Calculated properties

At the DFT (r2SCAN) level, rhombohedral Sc4Pt2AgGa (R-3m) shows a formation enthalpy of -0.90 eV/atom. At the r²SCAN+U level, triclinic CaCo3Si4O12 (P1) shows a formation enthalpy of -2.62 eV/atom. At the r²SCAN+rVV10 level, triclinic C24H24N4O4Si (P-1) shows a formation enthalpy of -0.22 eV/atom. According to DFT (r2SCAN), orthorhombic Fe4NiAl5 (Pmmm) has a formation enthalpy of -0.29 eV/atom. At the r²SCAN+rVV10 level, monoclinic Tl5AmS4 (C2/m) shows a formation enthalpy of -0.81 eV/atom. At the DFT (r2SCAN) level, Ta4Ni5Sn5 (I-4) shows a formation enthalpy of -0.24 eV/atom. At the DFT (r2SCAN) level, tetragonal Ti5MoPt4 (P4/mmm) shows a formation enthalpy of -0.79 eV/atom. According to r²SCAN+rVV10, monoclinic PtVTe2 (P2_1/c) has a formation enthalpy of -0.38 eV/atom. At the r²SCAN+rVV10 level, orthorhombic RbCdBr3 (Pnma) shows a formation enthalpy of -1.46 eV/atom. As measured, it has a formation enthalpy of -727 kJ/mol (by solution calorimetry). According to r²SCAN+U, triclinic Li2AgPuCl8 (P-1) has a formation enthalpy of -1.63 eV/atom. At the r²SCAN+U level, Cu5Mg4Te3O18 (C2/c) shows a formation enthalpy of -1.58 eV/atom. According to r²SCAN+rVV10, rhombohedral Cs4LaAc3Se8 (R-3m) has a formation enthalpy of -2.10 eV/atom.